Calculated properties

Within DFT-PBEsol, orthorhombic perovskite F3MgNa is found to have a heat of formation of -3.26 eV per atom. When F3MgNa (Pnma) is measured, the formation enthalpy is -1702 kJ/mol (powder, 298 K, precipitation calorimetry).
BiCsMg (space group P4/nmm, tetragonal) was studied in PET-OMAD-S (machine-learned potential), where its heat of formation equals -0.52 eV per atom.
Within PBEsol+D3(BJ), GaInSe2 (space group R3m, rhombohedral) is found to have a heat of formation of -0.46 eV per atom.
Within DFT-PBEsol, AlAsGa3P3 (space group Amm2, orthorhombic) (remark: doubtful: it includes the strain energy of another functional's geometry) is found to have a heat of formation of -0.40 eV per atom.
BiInS2Te (space group Imm2) was studied in PET-OMat-S (machine-learned potential), where its heat of formation equals -0.24 eV per atom.
Within DFT-PBE, Fe2Co3Ni3 (space group P4mm) (remark: doubtful: it includes the strain energy of another functional's geometry) is found to have a heat of formation of -0.03 eV per atom.
Within PBE+D3(BJ), MoNb2S8W (space group Pmm2, orthorhombic) is found to have a heat of formation of -1.07 eV per atom.
Within PET-OMat-S (machine-learned potential), AsGa6P5 (space group C222, orthorhombic) is found to have a heat of formation of -0.40 eV per atom.
AgCo (space group P-6m2, hexagonal) was studied in DFT-PBE, where its heat of formation equals 0.44 eV per atom.
CoGe2IrMn2 (space group P-6m2, hexagonal) was studied in optB88-vdW (remark: doubtful: it includes the strain energy of another functional's geometry), where its heat of formation equals -0.05 eV per atom.
WN (space group P63/mmc) was studied in rSCAN (remark: doubtful: it includes the strain energy of another functional's geometry), where its heat of formation equals -0.28 eV per atom. In experiments on WN (phase not stated), the formation enthalpy is -24 kJ/mol.
Within DFT-PBEsol, NiSi2Zr (space group Pmm2, orthorhombic) is found to have a heat of formation of -0.57 eV per atom.
Al3As2P (space group P3m1, trigonal) was studied in MS2, where its heat of formation equals -0.65 eV per atom.
MoN2Ti (space group P4/mmm, tetragonal) was studied in revPBE (remark: doubtful: it includes the strain energy of another functional's geometry), where its heat of formation equals -0.72 eV per atom.
Within DFT (LDA), CuPt (space group Pm-3m, cubic) is found to have a heat of formation of -0.10 eV per atom.
Within DFT-PBEsol, C2TaTi (space group P4/mmm, tetragonal) is found to have a heat of formation of -0.87 eV per atom.
O4ScTa (space group Cmmm, orthorhombic) was studied in DFT-PBEsol, where its heat of formation equals -3.24 eV per atom.
Mg2O6SnTi (space group P4/mmm, tetragonal) was studied in DFT-PBE, where its heat of formation equals -1.98 eV per atom.
Within SCAN, wurtzite CSi (input structure: wurtzite (B4)) (remark: doubtful: it includes the strain energy of another functional's geometry) is found to have a heat of formation of -0.34 eV per atom. In the lab, CSi (β, cubic, F-43m) shows a formation enthalpy of -65.3 kJ/mol, or -0.338 eV/atom (298 K).
HgPbSSe (space group P3m1, trigonal) was studied in DFT-PBEsol, where its heat of formation equals -0.25 eV per atom.
Within DFT-PBE, Nb2Te3Se (space group P3m1) (remark: doubtful: it includes the strain energy of another functional's geometry) is found to have a heat of formation of -0.49 eV per atom.
Within DFT-r2SCAN, HfO4Ti (space group P-4m2, tetragonal) is found to have a heat of formation of -3.43 eV per atom. As measured, HfO4Ti (orthorhombic alpha-PbO2 type, disordered, Pbcn) has a formation enthalpy of -2034 kJ/mol (powder, 298 K, oxide-melt solution calorimetry with tabulated oxide enthalpies).
Within DFT-PBE, Al3Co4Fe (space group P4/mmm, tetragonal) is found to have a heat of formation of -0.44 eV per atom.
Ag2CuIn3Sn2 (space group Pm, monoclinic) was studied in DFT-r2SCAN, where its heat of formation equals 0.08 eV per atom.